compound; space group; case; functional; remark; result; experimental value
HfSn2SiO8; C2/m; -; MACE-MPA-0 (machine-learned potential); -; bulk modulus 195 GPa; -
monoclinic Ba2BiTaO6; -; -; PBE; -; energy of formation -2.57 eV/atom; -
CaFe2O4; Pnma; -; PBE+U; -; "lattice constant a 9.303 Å; lattice constant b 3.047 Å; lattice constant c 10.81 Å"; a = 9.23, b = 3.017, c = 10.689 Å (orthorhombic CaFe2O4 type, Pnma setting, diffraction, on the paper's own axes)
GaAl3AsSb3; Cm; -; PET-MAD-S 1.6 (machine-learned potential); -; energy of formation -0.31 eV/atom; -
EuMoB3; P21/m; -; PBE+U; -; net moment 1.43 μB/atom; -
BiCl3; -; isolated sheet, +1.6% in-plane uniaxial strain perpendicular to the shortest lattice vector, other dimensions fixed; revPBE; -; mean electron mass 0.86 m_e; -
hcp Mg; -; biaxially strained by +3% in the (10-10) plane, cell otherwise fixed; PET-OMAD-S (machine-learned potential); without LO-TO splitting; top optical phonon 219 cm-1; unstrained Mg (hcp, P63/mmc): highest zone-centre phonon 241 cm⁻¹ (290 K, Γ3+ mode, from force-constant fit to measured phonon data)
ZrIrCo5Ge6; Cmm2; -; PBE; doubtful: it includes the strain energy of another functional's geometry; energy of formation -0.30 eV/atom; -
Rh2Cu; I4/mcm; biaxial ε∥ = +1%, (100) plane; MACE-MPA-0 (machine-learned potential); -; "energy relative to the unstrained cell 0.125 meV/atom; mean in-plane stress, positive in tension 0.034 GPa"; -
C36 NbCo2; P63/mmc; +2.4% uniaxial strain along [1-100]; r²SCAN; -; "lattice constant a 4.795 Å; lattice constant c 15.31 Å; density 9.331 g/cm³; mean distance to the nearest neighbour 2.475 Å; shortest distance from Co to its first shell of neighbours 2.316 Å; longest distance from Co to its first shell of neighbours 2.420 Å"; unstrained NbCo2 (C36, P63/mmc): a = 4.74, c = 15.46 Å
HfZrSe2Te2; -; sheet; PBEsol; -; work function 5.02 eV; -
rock-salt YS; Fm-3m; at 1.5 GPa; PBEsol; -; "density of states within about 0.2 eV of the Fermi level 0.429 states/eV per atom; mean Fermi velocity 9.154 10⁵ m/s; melting point 2743 K"; YS (Fm-3m) at ambient pressure: melting point 2040 °C